Na₂Sb₂Se₃S in Pm, no. 6; PET-OMat-S (machine-learned potential); VRH shear modulus G 19.03 GPa; Hill Young's modulus E_H 47.77 GPa; frequency of the highest optical mode at Γ in the computed cell 210.7 cm⁻¹; energy relative to the composition-weighted average of NaSbSe₂ and NaSbS₂ in their R3̄m forms 4.263 meV atom⁻¹; polycrystalline Poisson's ratio ν (Hill average) 0.255; polycrystalline P-wave velocity 3.584 km s⁻¹
osmium ditelluride, (010)-oriented slab, approx. thickness 13 Å, S instead of the outermost Te; LDA; N(E) within ~0.2 eV of E_F 0.458 states/eV per atom
TiTa₆W₅ in Immm, no. 71, (001) surface, 20.5 Å slab; PBEsol; workfunction 4.9 eV
Sc₂PtPd, (110)-oriented slab, approx. thickness 9 Å, Ru instead of the outermost Pd; LDA; computed electronic band gap 0.0 eV
Sc₂CuGa₂ in P4/mbm, no. 127; r2SCAN; a 6.481 Å; cell length c 4.224 Å
CaZrP₂ in R3m, no. 160, (112̄0) surface, 9.4 Å slab; r2SCAN; average distance from each atom to its closest neighbor 2.631 Å; film thickness (nucleus to nucleus) 7.901 Å; minimum atomic pair distance r_min 2.502 Å
CuInSn in R3̄m, no. 166; vdW-DF-cx (remark: doubtful: it includes the strain energy of another functional's geometry); E_form 0.0 eV atom⁻¹
anti-ThCr2Si2-type La₂BiO₂, C_O, 1 in every 10 substituted; LDA (remark: doubtful); N(E) within ~0.4 eV of E_F 0.368 states/eV per atom
Sr3CaIrO6 in R-3c, N substituting for O, 1 in 24; r2SCAN+D3(BJ)-ATM; cell spin magnetic moment 5 Bohr magnetons; largest local spin magnetic moment μ_spin 0.664 Bohr magnetons
KRhTe₂ in P3̄m1, no. 164, (101̄0) surface, 14.1 Å slab; HSE06; ionization potential (IP) 4.3 eV
Cu₃InTiSe₄ in P4̄3m, no. 215; PBEsol (remark: doubtful); ε_s 12
PdNi₄In in F4̄3m, no. 216, Al_In, 1 in every 4 substituted; r2SCAN; a 6.680 Å; average of the 16 shortest interatomic distances from the doping site 2.766 Å; relative variation of the volume per atom -1.550 %
Sr3Ag2Ga7 in C2/m, neutral Ag-on-Ga antisite (site 1 of 3), 36-atom cell; PBEsol; N(E) within ~0.4 eV of E_F 0.406 states/eV per atom
strontium sulfite in P2₁/m, no. 11, (010) surface, 10.5 Å slab; r2SCAN; CBM depth below vacuum 1.5 eV
strontium tungstate in P2/c, no. 13; r2SCAN (remark: doubtful: the cell may not be fully relaxed); compression modulus 90 GPa [experimental value: SrWO4 (scheelite, I41/a): bulk modulus = 63 GPa (powder, ADXRD in diamond-anvil cell)]
MgPt₂In in P4/mmm, no. 123, Pb_In, 1 in every 8 substituted; r2SCAN; N(E) within ~0.4 eV of E_F 0.304 states/eV per atom